Simulation summary

We ran DFT (PBEsol) on RbC2O2 (space group C2/m) and found that its formation energy from the elements is -1.1 eV per atom.
We ran HSE06 hybrid DFT on Co2NiGe2 (space group No. 160) (-0.8% uniaxial strain along [11-20]) and found that its density of states N(E) averaged over approximately EF ± 0.2 eV is 0.337 states/eV per atom, its strain-induced change in total energy is 0.444 meV/atom and its uniaxial stress (+ tensile, − compressive) is -1.455 GPa.
When MnRh2Al3 (space group No. 123) (-0.75% biaxial strain in the (001) plane) is calculated with revTPSS, the calculated energy band gap is 0.0 eV.
When Rh4S3OCl4 (space group No. 156) is calculated with rVV10 (remark: without LO-TO splitting), the top zone-centre optical mode is 469 1/cm.
We ran r2SCAN meta-GGA on TiSi6C7 (space group No. 160) and found that its hole eff. mass (directional harmonic avg.) is 0.785 m_e.
We ran SCAN+rVV10 on ordered SiSe1.5S0.5 (space group No. 4) and found that its formation energy from the elements is -0.6 eV per atom.
We ran DFT (PBEsol) on CsAuTe (space group No. 63) and found that its calculated energy band gap is 1.6 eV.
When gold difluoride (space group No. 64) is calculated with LDA (VWN), the density of states N(E) averaged over approximately EF ± 0.2 eV is 0.485 states/eV per atom.
We ran DFT (PBEsol) on Cs2ZnSnTe4 (space group No. 121) and found that its hole eff. mass (directional harmonic avg.) is 0.461 m_e, its polycrystalline shear modulus in the Voigt-Reuss-Hill approximation is 8.93 GPa, its E_Hill is 22.91 GPa, its elastic constant C11 is 29.57 GPa and its elastic constant C12 is 10.93 GPa.
When Ti2Ge3C5 (space group P3m1) is calculated with DFT-LDA (remark: doubtful: it includes the strain energy of another functional's geometry), the formation energy from the elements is 0.2 eV per atom.
When CaAl2Ge2 (space group No. 164) (on the lattice of YAl2Ge2) is calculated with mTASK, the calculated energy band gap is 0.0 eV.
We ran DFT (PBEsol) on gallium(III) telluride (space group No. 109) (-1.5% biaxial strain in the (001) plane) and found that its lowest ω_opt(Γ) (< 0 if imaginary) is 28.02 1/cm.
When CaZn3W4O16 (space group No. 3) is calculated with r2SCAN meta-GGA (remark: doubtful: two programs disagree under PBEsol), the electron effective mass m* is 2.15 m_e.
We ran SOGGA on TaAgAl (space group No. 107) (on the lattice of TaPtAl) and found that its resistivity–mean free path product in the basal plane is 11.39 10⁻¹⁶ Ω m² and its ρλ figure of merit for c-axis transport is 24.59 10⁻¹⁶ Ω m².
We ran HSE06 hybrid DFT on Mo2IrSi3 (space group No. 123) (+2% biaxial strain in the (110) plane) and found that its calculated energy band gap is 0.0 eV.
We ran PET-MAD-S 1.6 (machine-learned potential) on aluminum monoselenide (space group No. 225) and found that its V/N is 20 Å^3/atom.
We ran HSE06 hybrid DFT on Mo2GaC MAX phase (space group No. 194) and found that its density of states N(E) averaged over approximately EF ± 0.2 eV is 0.439 states/eV per atom.
We ran r2SCAN meta-GGA on ordered Ge0.5Si0.5O2 (space group No. 65) (+1% biaxial strain in the (001) plane) (remark: without LO-TO splitting) and found that its top zone-centre optical mode is 886 1/cm.
When ordered Si0.5Ge0.5 (space group No. 4) (-2% uniaxial strain along [100]) is calculated with DFT (PBEsol), the strain-induced change in total energy is 4.160 meV/atom and the uniaxial stress (+ tensile, − compressive) is -3.536 GPa.
We ran vdW-DF on Cu7Ga (space group Fm-3m) (on the lattice of Cu7Si) and found that its calculated energy band gap is 0.0 eV.
When CaIrCuZn (space group No. 160) is calculated with DFT (PBEsol), the V/N is 19 Å^3/atom.
When K2YBiSe2S2 (space group No. 10) is calculated with r2SCAN meta-GGA, the Γ-point frequency of the computational cell's topmost phonon branch is 241.0 1/cm and the mixing enthalpy with respect to P2/m K2YBiS4 and P2/m K2YBiSe4 is 4.769 meV/atom.
We ran DFT-LDA on YTiGe (space group No. 129) and found that its density of states N(E) averaged over approximately EF ± 0.4 eV is 1.073 states/eV per atom.
We ran optB86b-vdW on skippenite (Bi2Se2Te) (space group No. 166) (remark: without LO-TO splitting) and found that its top zone-centre optical mode is 165 1/cm. Measurements on it find a highest zone-centre phonon of 159 cm⁻¹ (rhombohedral tetradymite-type, 300 K, polarised micro-Raman).